| crystal | space group | system | theory | remark | result | measured |
|---|---|---|---|---|---|---|
| La-Pt compound LaPt | #51 | (011) face | r2SCAN+rVV10 | perhaps lowered by a distortion | surface formation energy 1.10 J m-2 | - |
| face-centered cubic lanthanum | - | (111) face | DFT (r2SCAN) | - | surface formation energy 0.73 J m-2 | - |
| radium barium oxide (RaBaO2) | #123 | - | DFT (r2SCAN) | - | D_calc 7.31 g cm⁻³; formation energy ΔEcp relative to the most competing phases 11 meV atom⁻¹; E_coh 4.93 eV atom⁻¹ | - |
| SiC: 4H-SiC with 1 Al and 3 C added, and 3 Si removed, structure b7be10 | - | - | PBEsol | - | total energy change from the initial state -1.75 eV | - |
| 4 nm thick TiN with Σ5(210) grain boundaries decorated with both Hf and S | - | - | PBE with saddles | - | log10 hours to failure 16.6; E_sol(Cu) 1.49 eV; activation energy for copper migration 1.52 eV; grain boundary energy 0.190 J m-2 | - |
| HfO2: polar orthorhombic HfO2 with 3 O removed, in charge state +2, structure e2a57e | - | - | PBEsol | - | total energy change from the initial state 0.06 eV | - |
| CrUO5(SeO4) | #2 | - | r2SCAN+rVV10 | - | D_calc 4.71 g cm⁻³; formation energy ΔEcp relative to the most competing phases 40 meV atom⁻¹; E_coh 5.01 eV atom⁻¹ | - |
| Na4B2O5 | C2/c | - | DFT (r2SCAN) | - | volume 13.2 Å^3/atom | volume = 11.42 Å³/atom (diffraction) |
| thorium rhodium arsenide (ThRhAs) | #62 | - | DFT (r2SCAN) | - | net magnetic moment μ 0.00 Bohr magnetons per atom | - |
| Mg-Pt-Zn compound MgPt2Zn | #123 | (102) face | RPBE | - | Ead of C using RPBE 3.23 eV; *CH3 adsorption energy ΔE from RPBE 0.77 eV; DFT-RPBE adsorption energy of atomic carbon minus that of CH3 2.46 eV | - |
| lutetium tellurate | #150 | - | DFT (r2SCAN) | - | calculated energy gap 3.84 eV | - |
| Hf-Ni-Ga compound HfNiGa2 | #107 | - | DFT (r2SCAN) | - | E_form -0.58 eV atom⁻¹ | - |
| Sc-Cu-Sn compound ScCuSn | #216 | - | B3LYP | - | net magnetic moment μ 0.00 Bohr magnetons per atom | - |
| ZnTe with Li impurities at 10^17.65 cm⁻³, grown at 680 °C under conditions corresponding to 1 on a scale from anion-poor (0) to anion-rich (1) | - | - | HSE (33% exact exchange) defect energies with mass action | in holes, at the solubility limit | log₁₀(doping limit/cm⁻³) 19.15 | - |
| rubidium thallium magnesium fluoride (RbTlMg2F6) | #225 | - | DD-r2SCANH with spin-orbit coupling | - | calculated energy gap 8.03 eV | - |
| CsCu3S2 | P-3m1 | - | r2SCAN+rVV10 | - | E_form -0.59 eV atom⁻¹ | - |